Computed values

Calculations on Sr4ZrPb3O12 [P-1, no. 2] (-1.6% equibiaxial strain in (010)) with r2SCAN yield a static relative permittivity of 20.3.
With PBEsol, we obtain for BeZn3S2Se2 [Amm2, no. 38] a static relative permittivity of 9.2.
Calculations on BaWSe4 [I4_1/amd, no. 141] (-2% equibiaxial strain in (001)) with r2SCAN (remark: doubtful) yield a static relative permittivity of 9.5.
Calculations on CaSnF6 [Fm-3m, no. 225] with PBEsol yield a static relative permittivity of 4.8.
Calculations on Mg2Cd3S4Se [R3m, no. 160] with PBEsol (remark: doubtful) yield a static relative permittivity of 8.6.
With SG4, we obtain for alpha-beryllium monoxide (under uniaxial strain of +2% in the [1-100] direction) a static relative permittivity of 7.2. Experiment gives unstrained BeO (P63mc) a static permittivity of 7.35 (293 K, dielectric measurement at 2 MHz).
Calculations on Sr2SeH2 [I4/mmm, no. 139] with r2SCAN+D3(BJ) yield a static relative permittivity of 11.6.
With PBEsol, we obtain for BeZnTe2 [P3m1, no. 156] a static relative permittivity of 9.7.
Calculations on Mg2Cd2SeS3 [P1, no. 1] with PBEsol yield a static relative permittivity of 10.1.
With r2SCAN, we obtain for burnt lime (CaO) [P6_3/mmc, no. 194] (-0.75% equibiaxial strain in (0001)) a static relative permittivity of 12.4. Experiment gives unstrained CaO (Fm-3m) a static permittivity of 11.8 (ceramic, at 1 MHz).
With PBEsol, we obtain for CsK2InCl6 [R3, no. 146] (+1% equibiaxial strain in (0001)) a static relative permittivity of 6.1.
With r2SCAN, we obtain for K2CaGeO4 [I-4, no. 82] a static relative permittivity of 12.2.
With r2SCAN, we obtain for In2C3N6 [R-3c, no. 167] a static relative permittivity of 8.9.
Calculations on CsRbMg3SiAs4 [P2] with PBEsol (remark: doubtful) yield a static relative permittivity of 13.7.
Calculations on lithium tetrathiophosphate (Li3PS4) [I-42m, no. 121] with r2SCAN yield a static relative permittivity of 6.6.
Calculations on K4HClBr2 [P2/m, no. 10] (+0.75% equibiaxial strain in (001)) with r2SCAN yield a static relative permittivity of 6.4.
With PBEsol, we obtain for RbLiO2 [P63/mmc] a static relative permittivity of 9.4.
With r2SCAN, we obtain for K4SeSO6 [P3m1] (-3% biaxial strain in the (0001) plane) a static relative permittivity of 7.2.
Calculations on RbCaCO3F [P-6m2] with LDA yield a static relative permittivity of 7.2.
Calculations on zinc telluride (ZnTe) [P4_2/mnm, no. 136] with r2SCAN yield a static relative permittivity of 9.9. When ZnTe (zincblende) is measured, the static permittivity is 10.1 (unclamped).
With r2SCAN, we obtain for 10H-ZnS [P63mc] (+1.5% biaxial strain in the (11-20) plane) a static relative permittivity of 8.7. In experiments on unstrained ZnS (β, F-43m), the static permittivity is 8.3.
With PBEsol, we obtain for BaLi2Te2 [I4/mmm, no. 139] (remark: doubtful) a static relative permittivity of 17.1.
Calculations on SrAs2O6 [P-31m, no. 162] with SG4 yield a static relative permittivity of 10.1.
Calculations on K2YO6Cl [Fm-3m, no. 225] with r2SCAN+D3(BJ)-ATM yield a static relative permittivity of 21.2.
With PBEsol, we obtain for GaAl2As2Sb [I-4m2] (remark: doubtful) a static relative permittivity of 14.3.
With PBEsol, we obtain for CaMg3H4P4 [P2, no. 3] a static relative permittivity of 12.4.
Calculations on Sn2SiN4 [P2_1/m, no. 11] with r2SCAN yield a static relative permittivity of 11.1.
Calculations on SnHfSiGeO7 [P1, no. 1] with PBEsol yield a static relative permittivity of 20.3.
With PBEsol, we obtain for SrHfIrAl [F-43m, no. 216] (remark: doubtful) a static relative permittivity of 46.6.
Calculations on FrLiHgS2 [I-4m2, no. 119] (+2.25% [110]/[001] shear strain) with r2SCAN+D3(BJ) yield a static relative permittivity of 12.6.
With r2SCAN+D3(BJ), we obtain for calcium indium oxide (CaIn2O4) [Fd-3m, no. 227] (in the unit cell of CaY2O4) a static relative permittivity of 11.4.
With PBEsol, we obtain for R-diniobium pentoxide [C2/m, no. 12] (under uniaxial strain of -1% in the [010] direction) a static relative permittivity of 22.8. In experiments on unstrained Nb2O5 (amorphous), the static permittivity is 41.4 (ac value).